{"compound": "tetragonal SrAu2Ge2", "space_group": "I4/mmm", "method": "GGA-PBE", "mean atomic volume [Å3/atom]": 22.1, "observed": "volume = 21.05 Å³/atom (diffraction)"}
{"compound": "monoclinic Cs3AlO3", "space_group": "C2/m", "method": "r²SCAN", "mean atomic volume [Å3/atom]": 22.8}
{"compound": "trigonal Ti3Cd2", "space_group": "P-3m1", "method": "r²SCAN", "mean atomic volume [Å3/atom]": 18.7}
{"compound": "orthorhombic BaZn2", "space_group": "Imma", "method": "r²SCAN", "mean atomic volume [Å3/atom]": 25.7}
{"compound": "tetragonal CsLiIr4Ge4", "space_group": "P4/mmm", "method": "GGA-PBE", "mean atomic volume [Å3/atom]": 21.5}
{"compound": "orthorhombic cuprous sulfate", "space_group": "Fddd", "method": "r2SCAN+D4", "mean atomic volume [Å3/atom]": 12.2}
{"compound": "Na2EuYb2", "space_group": "P-3m1", "method": "r2SCAN+rVV10", "mean atomic volume [Å3/atom]": 37.1}
{"compound": "Hf9Pb4C6", "space_group": "R-3m", "method": "r2SCAN+rVV10", "mean atomic volume [Å3/atom]": 16.8}
{"compound": "tetragonal ReRh2Pt", "space_group": "P4mm", "method": "r²SCAN", "mean atomic volume [Å3/atom]": 14.3}
{"compound": "orthorhombic SrAl3", "space_group": "Cmcm", "method": "r²SCAN", "mean atomic volume [Å3/atom]": 23.9}
{"compound": "rhombohedral CaAl2O(BO3)2", "space_group": "R-3c", "method": "r²SCAN", "mean atomic volume [Å3/atom]": 13.1}
{"compound": "trigonal lithium hexafluoroplumbate", "space_group": "P-31m", "method": "r2SCAN+rVV10", "mean atomic volume [Å3/atom]": 11.0}